formula & space group & system & lab value & theory & result \\
\hline
Zr2PtCu & - & slab model of the (110) surface, about 9 Å thick, with Ag for the outermost Cu & - & PBE & density of states within about 0.2 eV of the Fermi level 0.916 states/eV per atom \\
YSc2In3N6 & C2/m & - & - & PBEsol & formation energy -0.88 eV/atom \\
HfPtGe2 & Pmn21 & (100) surface, 5.7 Å film & - & PBE & work function 4.35 eV \\
L10 AuCu & P4/mmm & (110)-oriented surface, 8.1 Å film & - & WC & density of states within about 0.2 eV of the Fermi level 0.310 states/eV per atom \\
Mg2ZnSi2 & P2/c & (001)-oriented surface, 10.0 Å film & - & PBEsol & surface energy 0.81 J/m2 \\
AuAg & R-3m & neutral Au-on-Ag antisite defect, 32-atom cell & - & PBE & mean outward shift of the defect site's first shell of neighbours 0.003 Å; largest shift of a host atom 0.009 Å \\
InGaMgO4 & R3m & Cd substituting for In, 1 in 4 & - & r²SCAN & substitution energy 3.22 eV \\
ScAlO3 & R3c & - & ScAlO3 (Pnma): volume = 9.30 Å³/atom (283 K, diffraction) & SevenNet-l3i5+D3(BJ) (machine-learned potential) & volume 9.8 Å³/atom \\